DFT results

Calculations on ordered CdSe0.2Te0.8 [I-4m2] with r²SCAN yield a heat of formation of -0.59 eV atom⁻¹.

Calculations on Mg4TeSeS10 [P-1] with PET-OMat-S (machine-learned potential) yield a heat of formation of -0.51 eV atom⁻¹.

Calculations on InPd2SbBi [C2/m] with r²SCAN yield a heat of formation of -0.36 eV atom⁻¹.

With GGA-PBEsol, we obtain for perovskite SrHfS3 a heat of formation of -1.87 eV atom⁻¹.

Calculations on Te1 Zn1 [Pmmn] with BEEF-vdW yield a heat of formation of -0.39 eV atom⁻¹. Measurements on Te1 Zn1 (F-43m) find a formation enthalpy of -119 kJ/mol (at 298 K).

Calculations on Cl1 I1 O4 Pb2 Sb2 [Amm2] with HSE yield a heat of formation of -1.19 eV atom⁻¹.

Calculations on In2AlAs2Sb [Cm] with GGA-PBEsol yield a heat of formation of -0.18 eV atom⁻¹.

With r²SCAN, we obtain for Al3 Co4 Ni1 [Cmmm] (remark: doubtful: it includes the strain energy of another functional's geometry) a heat of formation of -0.37 eV atom⁻¹.

With MACE-MPA-0 (machine-learned potential), we obtain for Bi1 Ga1 Sn2 [I-42d] a heat of formation of 0.06 eV atom⁻¹.

Calculations on Ga1 Rh2 V1 [I4/mmm] with GGA-PBEsol yield a heat of formation of -0.57 eV atom⁻¹.

With MS0, we obtain for TlAlSe2 [I4/mcm] a heat of formation of -0.79 eV atom⁻¹.

Calculations on Ag3 Nb4 [P6/mmm] with SOGGA11 yield a heat of formation of 0.31 eV atom⁻¹.